Calculated properties

[MACE-MPA-0 (machine-learned potential)] AlCdC2Ni6 (P4/mmm, no. 123), m/n superlattice, m = 1, n = 1: isotropic shear modulus μ (Hill approximation) = 62.69 GPa, Hill-averaged Young's modulus = 168.4 GPa, polycrystalline Poisson's ratio ν (Hill average) = 0.343, longitudinal acoustic velocity (polycrystalline average) = 5.829 km/s, aggregate shear-wave velocity VS = 2.846 km/s, elastic-constant Debye temperature TD = 427.2 K
[DFT (r2SCAN)] Ni2SnBi (P-6m2, no. 187), m/n superlattice, m = 1, n = 1: theoretical density = 10.26 g/cm3, average distance from each atom to its closest neighbor = 2.577 Å, lattice parameter a = 4.023 Å, c-axis lattice parameter = 5.138 Å, average distance between Bi and its 6 nearest neighbours = 2.671 Å, average distance between Sn and its 6 nearest neighbours = 2.638 Å
[PET-OMat-S (machine-learned potential)] CoRuO3 (R3c) (remark: not the ground state): volume per atom = 10.5 Å3/atom
[MACE-MPA-0 (machine-learned potential)] K2SeBr3Cl3 (R-3m), 2 + 2 superlattice: volume per atom = 32.5 Å3/atom
[PET-OMAD-S+D3(BJ) (machine-learned potential)] LiGaSeS (P2/m, no. 10), m/n superlattice, m = 1, n = 1: bulk modulus B0 = 61 GPa
[DFT (PBE)] nickel bromide (NiBr2), two-dimensional structure, 2L, θ = 0°, Br aligned over a deeper Br atom: largest atomic spin magnetic moment = 1.406 Bohr magnetons
[SevenNet-0 (machine-learned potential)] In2Al2SbAs2P (Pmm2), 2 + 2 superlattice: volume per atom = 27.1 Å3/atom
[DFT-LDA] PtNiSi2 (Pmn2_1, no. 31): lattice parameter a = 3.468 Å, b-axis lattice constant = 5.307 Å, c-axis lattice parameter = 5.725 Å, theoretical density = 9.769 g/cm3, average distance from each atom to its closest neighbor = 2.326 Å, average distance between Si and its 8 nearest neighbours = 2.495 Å
[DFT (r2SCAN)] YFeNi3Pt (P-6m2, no. 187) (remark: doubtful: it includes the strain energy of another functional's geometry): formation energy from the elements = -0.36 eV per atom
[WC] Li4ZnFeO4 (P-3m1), 1 + 1 superlattice: magnetic moment per atom = 0.40 μB per atom
[PBE+D3(BJ)] BiSbSe2Te, two-dimensional structure: electron affinity = 4.66 eV
[PET-OMat-S (machine-learned potential)] AlInMnNi (P4mm, no. 99), m/n superlattice, m = 3, n = 3: volume per atom = 14.4 Å3/atom
[DFT (PBEsol)] K2ClBr (R-3m, no. 166): me* = 0.39 mₑ
[DFT (r2SCAN)] MgLa2O4 (I4/mmm, no. 139): volume per atom = 13.5 Å3/atom
[DFT (PBEsol)] Ga3AlP2SbAs (Cm), 1 + 1 superlattice (remark: doubtful: it includes the strain energy of another functional's geometry): formation energy from the elements = -0.29 eV per atom
[DFT (PBEsol)] Mg2ZnCdO4 (P-4m2, no. 115), m/n superlattice, m = 1, n = 1: isotropic shear modulus μ (Hill approximation) = 34.15 GPa, Hill-averaged Young's modulus = 93.74 GPa, elastic modulus C11 = 189.8 GPa, elastic modulus C12 = 68.88 GPa, elastic modulus C13 = 111.7 GPa, elastic modulus C33 = 139.1 GPa
[rev-vdW-DF2] SnPtSe2S2 (P2/m), 4 + 4 superlattice: average distance between Se and its 3 nearest neighbours = 2.616 Å, average distance between S and its 3 nearest neighbours = 2.520 Å
[DFT (PBE)] Sn2Pb2Se2TeS (P4/mmm, no. 123), m/n superlattice, m = 1, n = 1: formation energy from the elements = -0.41 eV per atom
[DFT-LDA] CoCuAs4 (P-1): formation energy from the elements = -0.08 eV per atom
[DFT-LDA] NbSeTe, two-dimensional structure, bilayer, 180° twist, Se on top of Te: electronic DOS in a window of about ±0.2 eV centered on the Fermi energy = 1.044 states/eV per atom
[SevenNet-0 (machine-learned potential)] Pb2GeSi (P-4m2): isotropic shear modulus μ (Hill approximation) = 8.78 GPa, Hill-averaged Young's modulus = 24.67 GPa, elastic modulus C11 = 56.08 GPa, elastic modulus C12 = 35.61 GPa, elastic modulus C13 = 37.06 GPa, elastic modulus C33 = 54.19 GPa
[DFT (r2SCAN)] face-centered cubic iridium: electronic DOS in a window of about ±0.4 eV centered on the Fermi energy = 0.910 states/eV per atom, Drude plasma energy ħω_p averaged over directions = 10.70 eV, direction-averaged resistivity scaling figure of merit (ρ0λ) = 3.737 10⁻¹⁶ Ω m² [experiment: Ir (Fm-3m): product of resistivity and mean free path = 3.8 10⁻¹⁶ Ω m² (film, 295 K, by Fuchs' model, Fuchs-Sondheimer fit of resistivity against thickness)]
[DFT (PBEsol)] ZnSnO3 (R3m): volume per atom = 11.8 Å3/atom
[PET-OMat-S (machine-learned potential)] NbNi3 (Pmmn): volume per atom = 12.4 Å3/atom [experiment: volume = 12.44 Å³/atom (diffraction)]
[DFT (PBEsol)] Ti2MoWC2 (P3m1), 2 + 2 superlattice: computed energy band gap = 0.00 eV
[DFT (PBE)] LaPd2Sb2 (P4/nmm, no. 129): lattice parameter a = 4.693 Å, c-axis lattice parameter = 10.56 Å, theoretical density = 8.496 g/cm3, average distance from each atom to its closest neighbor = 2.818 Å, average distance between Sb and its 4 nearest neighbours = 2.688 Å [experiment: a = 4.568, c = 10.266 Å (polycrystal)]
[PET-OMat-S (machine-learned potential)] MgVP2 (P6_3/mmc, no. 194): formation energy from the elements = -0.51 eV per atom
[DFT (PBE)] TaWMo (Fmm2): electronic DOS in a window of about ±0.4 eV centered on the Fermi energy = 0.498 states/eV per atom
[r2SCAN+D3(BJ)] Al2GeI2, two-dimensional structure, bilayer, 180° twist, I on top of Al: work function φ = 4.48 eV
[PW91] TiCo2Al (P4/mmm, no. 123) (remark: doubtful: it includes the strain energy of another functional's geometry): formation energy from the elements = -0.53 eV per atom [experiment: TiCo2Al (Fm-3m): formation enthalpy = -220 kJ/mol (powder, 298 K, high-temperature direct synthesis calorimetry)]
[PET-OMAD-S+D3(BJ) (machine-learned potential)] Zn4TeSeS2 (P-4m2, no. 115), m/n superlattice, m = 1, n = 1: isotropic shear modulus μ (Hill approximation) = 29.08 GPa, Hill-averaged Young's modulus = 76.64 GPa, elastic modulus C11 = 121.1 GPa, elastic modulus C12 = 33.29 GPa, elastic modulus C13 = 57.48 GPa, elastic modulus C33 = 91.58 GPa
[DFT (r2SCAN)] Cs2Sn2IBr4Cl (P4/mmm, no. 123), m/n superlattice, m = 1, n = 1: volume per atom = 40.5 Å3/atom